Calculated properties

Crystal  Symmetry  Case  Theory  Remark  Result  experimental value
cubic NaK2SbCl6  No. 225  -  mBJ  -  computed smallest direct gap 4.007 eV  -
tetragonal ZnCaO2  No. 115  -  DFT-PBE  -  hole mass (harmonic mean over directions) 2.289 m_e; shear modulus (Hill average) 26.32 GPa; Young's modulus (Hill average) 72.31 GPa; elastic constant C11 166.5 GPa; elastic constant C12 67.39 GPa  -
orthorhombic ordered GaP0.5Sb0.5  No. 25  -  SevenNet-0 (machine-learned potential)  -  energy of formation -0.2 eV per atom  -
orthorhombic In2Ga2Sr  No. 44  (010)-plane biaxial strain: -1.6%  PBE+D3(BJ)  -  density of states within about 0.2 eV of the Fermi level 0.315 states/eV per atom  -
cubic ZnBe3Se4  No. 215  -  DFT-PBE  -  computed band gap 2.8 eV  -
cubic CeB6  No. 221  -  MACE-MPA-0 (machine-learned potential)  -  energy of formation -0.5 eV per atom  formation enthalpy = -351.46 kJ/mol (298 K)
W4S7Te  Cm  -0.8% uniaxial strain along [100]  HSE06@PBE  -  computed band gap 1.3 eV  -
monoclinic PtVTe4  No. 10  at 6 GPa  DFT-PBEsol  -  computed band gap 0.0 eV  -
orthorhombic TaBiTe4  No. 31  (001)-plane biaxial strain: +1.6%  CHGNet 0.3.0+D3(BJ) (machine-learned potential)  -  volume 30 Å³ per atom  -
monoclinic ordered Ge0.6Sn0.4Te  No. 12  -  DFT-PBEsol  -  mean distance from the Ge site to its 6 nearest neighbours 3.001 Å  -
Pb2LaNbO6  Fm-3m  -  DFT-r2SCAN  -  computed band gap 2.0 eV  -
orthorhombic TiGeO4  No. 65  -  DFT-PBE  doubtful  lowest optical phonon at the zone centre (negative if imaginary) 66.49 cm⁻¹; mean electronic relative permittivity 6.029; long-wavelength refractive index (mean over directions) 2.455  -
BaBPF10  P-62m  +1% biaxial strain in the (0001) plane  DFT-PBE  -  volume 16 Å³ per atom  -
D03 GaFe3  No. 225  -  DFT-PBE  -  density of states within about 0.2 eV of the Fermi level 0.991 states/eV per atom; mean Fermi velocity 2.589 10⁵ m/s; spin polarisation near the Fermi level -45.97 %; largest spin moment on one atom 2.409 μB  ordered moment = 1.5 μB (for Fe, 298 K, site A)
orthorhombic NbWO4  No. 65  -  DFT-r2SCAN  doubtful: it includes the strain energy of another functional's geometry  energy of formation -2.3 eV per atom  -
orthorhombic AgMo  No. 65  -  DFT-PBE  -  energy of formation 0.5 eV per atom  -
monoclinic NbTaY2O8  No. 5  (010)-plane biaxial strain: +2.25%  MACE-MPA-0 (machine-learned potential)  -  energy relative to the unstrained cell 11.83 meV/atom; mean in-plane stress, positive in tension 6.364 GPa  -
Co4GeSi3  R3  +2% uniaxial strain along [11-20]  SevenNet-0 (machine-learned potential)  -  energy relative to the unstrained cell 2.856 meV/atom; uniaxial stress, positive in tension 4.021 GPa  -
orthorhombic Al3Cu3Co  No. 44  (100)-plane biaxial strain: +1.5%  DFT-PBEsol  doubtful  strain normal to the (100) plane -1.451 %  -
hexagonal InAu2  No. 194  -  revPBE  -  computed band gap 0.0 eV  -
beta′-ZnAg  -  -  DFT (LDA)  -  volume 14 Å³ per atom  volume = 15.72 Å³/atom (diffraction)
rhombohedral Sc3AlO6  No. 146  uniaxial [0001] strain of +1.5%  rigid-ion Morse (force field)  -  energy relative to the unstrained cell 1.907 meV/atom; uniaxial stress, positive in tension 3.770 GPa  -
Ga3Al3P2As4  P3m1  +1.12% shear strain between [1-100] and [0001]  GLLB-SC  doubtful  mean electron mass 0.13 electron masses  -
rocksalt GaN  No. 225  uniaxial [111] strain of -0.8%  DFT-PBE  -  lattice constant a 4.260 Å; density 7.194 g/cm³; mean distance to the nearest neighbour 2.130 Å; shortest distance from N to its first shell of neighbours 2.130 Å; longest distance from N to its first shell of neighbours 2.130 Å; mean transverse strain 0.109 %  unstrained GaN (wurtzite, P63mc): density = 6.095 g/cm³ (300 K)
Hf3SnO8  P-4m2  at 4 GPa  DFT-r2SCAN  -  mean electron mass 0.47 electron masses  -
η2-CuAl  -  uniaxial [100] strain of +0.8%  DFT (LDA)  -  density of states within about 0.2 eV of the Fermi level 0.202 states/eV per atom  -
ThGa  Cmcm  on the lattice of ThAl  PET-OMat-S (machine-learned potential)  -  shear modulus (Hill average) 33.72 GPa; Young's modulus (Hill average) 86.52 GPa; Poisson's ratio (Hill average) 0.283; longitudinal speed of sound in a polycrystal 3.449 km/s; transverse speed of sound in a polycrystal 1.898 km/s; elastic Debye temperature 210.6 K  -
FeAs2  Pnnm  on the lattice of RuAs2  DFT (LDA)  -  mean distance to the nearest neighbour 2.418 Å; mean distance from the Fe site to its 6 nearest neighbours 2.422 Å  -
rhombohedral MoSTe  No. 160  -  PBE+D3(BJ)  -  bulk modulus 60 GPa  -
orthorhombic Mo3WNb  No. 42  -  MACE-MPA-0 (machine-learned potential)  -  energy of formation -0.1 eV per atom  -
trigonal SnMo3S5Se3  No. 156  uniaxial [11-20] strain of -3%  PBE+D3(BJ)  -  volume 19 Å³ per atom  -
orthorhombic In2BSb3  No. 44  -  DFT-PBEsol  -  volume 28 Å³ per atom  -